First-principles data

Compound & Symmetry & System & Method & Result & measured \\
\hline
TiPdPb & F-43m & temperature: 300 & Boltzmann equation in r2SCAN & r²SCAN-calculated mean κ$_{ph}$ at 300 K 9.07 W/mK; lowest principal lattice thermal conductivity at 300 K from the phonon Boltzmann equation with r2SCAN force constants 9.07 W/mK; max-to-min anisotropy ratio of the phonon thermal conductivity at 300 K from r²SCAN BTE calculations 1.00; mean fractional phonon linewidth at T = 300 K from r²SCAN Boltzmann transport calculations 1.06 %; off-diagonal share of the lattice thermal conductivity at 300 K from r2SCAN Boltzmann transport 0.73 % & - \\
MgSbSe$_{2}$Cl & No. 11 & - & HSE06+D3, of the electrons alone, at long wavelengths & optical birefringence 0.630; RI 2.510 & - \\
Y$_{2}$SnTe$_{7}$ & No. 65 & - & optB86b-vdW & theoretical density 6.42 g/cm^3; DOS at the Fermi level 0.327 per eV per atom & - \\
YTiRuO$_{6}$ & No. 12 & - & DFT-HSE06 & calculated energy band gap 2.74 eV & - \\
InGeSiP & No. 26 & - & r2SCAN+rVV10 & theoretical density 4.43 g/cm^3; decomposition energy ΔE$_{d}$ (compound minus competing phases) 24 meV per atom; energy of cohesion 3.92 eV per atom & - \\
Si$_{6}$O$_{9}$N$_{2}$ & No. 167 & - & DFT-HSE06 & calculated energy band gap 6.90 eV & - \\
Li$_{5}$Cu$_{3}$Ti$_{4}$O$_{12}$ & No. 12 & window: 98 140 & r2SCAN+U & wavenumber of the most intense infrared band in the 98–140 cm⁻¹ region 108 1/cm; IR intensity of the strongest mode between 98 and 140 cm⁻¹ 37 km/mol per formula unit; ΣI_IR/V (98–140 cm⁻¹) 0.16 km/mol per Å³; strength of the most intense infrared absorption line from 98 to 140 cm⁻¹, normalised to the whole-spectrum total 0.00 %; highest Γ-point phonon frequency without LO–TO splitting 758 1/cm & - \\
Ca3Mo2O7 & Cc & - & r2SCAN+U & ΔE$_{f}$ -2.74 eV per atom & - \\
C15 TaV$_{2}$ & - & spin-orbit: if heavy & Eliashberg theory (on r2SCAN's linear response, with PBEsol's spin-orbit correction) & T$_{c}$ from the isotropic Eliashberg equations using r2SCAN with any SOC correction applied 10.0 K; anisotropic Eliashberg T$_{c}$ (r2SCAN, with any spin-orbit correction) 12.5 K; electron-phonon mass enhancement parameter λ 0.89; logarithmic average phonon frequency ω$_{log}$ 18.8 meV; γ (r2SCAN, with SOC correction if any) 22.77 mJ/(mol K²); clean-limit λ$_{L}$ (r2SCAN, SOC-corrected where applicable) 91 nm & - \\
PtVB$_{5}$P$_{6}$O$_{26}$ & No. 3 & (001) surface & DFT-r2SCAN & γ$_{surf}$ 0.73 J/m² & - \\
aluminium vanadate (AlVO$_{4}$) & No. 63 & - & DFT-r2SCAN & theoretical density 3.66 g/cm^3; decomposition energy ΔE$_{d}$ (compound minus competing phases) 21 meV per atom; energy of cohesion 6.10 eV per atom & - \\
Sr2CuO3 & Immm & - & r2SCAN+U with independent particles and r2SCAN+U's gap, at long wavelengths & IPA birefringence Δn(0) in the static limit 0.656; static refractive index in the independent-particle approximation 2.28 & - \\
PtSnSe & No. 146 & - & r2SCAN+rVV10 & volume 20.8 Å3/atom & - \\
Rb$_{2}$BaSnTe$_{4}$ & No. 18 & temperature: 300 & DFT-HSE06 & lattice thermal conductivity (LTC) along the highest-LTC direction, HSE06-BTE, 300 K 0.46 W/mK; Tr(κ$_{L}$)/3 of the isotope-pure crystal at 300 K from the phonon Boltzmann equation with HSE06 0.35 W/mK; four-phonon scattering fraction for heat-carrying phonons at 300 K (BTE, HSE06) 17.9 %; phonon MFP at 50% of cumulative κ$_{L}$ at 300 K from the HSE06 Boltzmann transport equation 6.7 nm; a-axis lattice thermal conductivity at 300 K (BTE, HSE06) 0.46 W/mK; HSE06 phonon thermal conductivity in the b direction at 300 K from Boltzmann transport theory 0.37 W/mK & - \\
Sb$_{5}$Te$_{4}$ & No. 164 & - & r2SCAN+D4 & photon-energy span of the hyperbolic band 0.00 eV; C* 1; CIE 1976 lightness (L*) 94; CIELAB red–green component -1; b* (yellowness/blueness) -1; lowest plasma energy E$_{p}$ over electric-field directions 3.37 eV & - \\
Re$_{6}$OsIr & No. 187 & - & DFT-r2SCAN & calculated energy band gap 0.00 eV & - \\
Ba$_{2}$Pb$_{2}$Ti$_{3}$O$_{10}$ & No. 42 & - & DFT-HSE06 & calculated energy band gap 3.61 eV & - \\
CaHo$_{2}$Te$_{3}$ & No. 164 & - & DFT-r2SCAN & theoretical density 7.03 g/cm^3; DOS at the Fermi level 0.368 per eV per atom & - \\
TiVC$_{2}$ & No. 164 & spin-orbit: if heavy & linear response in r2SCAN & electron-phonon mass enhancement parameter λ 0.92 & - \\
RbBa2HfO4F & I4/mcm & - & G0W0 with spin-orbit coupling & calculated energy band gap 6.30 eV & - \\
CuTi$_{2}$O$_{5}$ & No. 15 & - & r2SCAN+U, Reuss's bound at 300 K & r2SCAN+U Reuss bulk modulus B$_{R}$ at 300 K 165.4 GPa & - \\
MnCo$_{3}$ & No. 65 & - & DFT-r2SCAN & maximum atomic magnetic moment μ$_{max}$ 3.40 μ_B; J$_{s}$ 2.30 T; magnitude of the spin polarization at the Fermi level 45 %; energy of the lowest non-ferromagnetic order relative to the ferromagnetic state 255 meV per magnetic atom & Co0.75Mn0.25 (alloy, Fm-3m): ordered moment = 0.6 μB (for Co, average moment), saturation moment per atom = 0.5 μB (magnetisation) \\
AlRhO$_{3}$ & No. 12 & - & r2SCAN, at 300 K with vibrations & V(300 K) from r2SCAN with phonon contributions 10.64 Å3/atom & - \\
Re$_{4}$N & No. 166 & - & a learned potential, on a structure that the potential relaxed and DFT didn't & equilibrium volume V$_{0}$ from ML force field relaxation only (no DFT relaxation) 12.69 Å3/atom; formation energy from a machine-learning potential on its own relaxed structure without DFT relaxation 0.064 eV per atom; energy relative to competing phases from a machine-learning potential, on a geometry optimized with the potential but not with DFT 78 meV per atom & - \\
La$_{3}$AlCrTe$_{7}$ & No. 173 & - & DFT-HSE06 & calculated energy band gap 0.00 eV & - \\
Mg$_{4}$Pt$_{3}$Cd & No. 229 & - & r2SCAN+rVV10 & ΔE$_{f}$ -0.65 eV per atom & - \\
CsCaLaNi$_{6}$P$_{6}$ & No. 129 & - & DFT-r2SCAN & volume 17.1 Å3/atom & - \\
Si4C3 & I213 & - & r2SCANh & ΔE$_{f}$ 0.07 eV per atom & - \\
Sr4Al7Ge16 & P-43n & - & DFT-r2SCAN & volume 23.2 Å3/atom & - \\
hexagonal ditantalum nitride & No. 162 & spin-orbit: if heavy & Ziman's formula (on r2SCAN's electron-phonon coupling, with PBEsol's spin-orbit correction) & (1/ρ)(dρ/dT) of the phonon-limited resistivity at 300 K in r2SCAN with any SOC correction 0.371 % per K & - \\
SnTe$_{3}$ & No. 123 & - & r2SCAN+rVV10 & volume 31.8 Å3/atom & - \\
BaAu$_{2}$Ga$_{2}$ & No. 139 & - & r2SCAN+rVV10 & magnetization M 0.00 μ_B/atom & - \\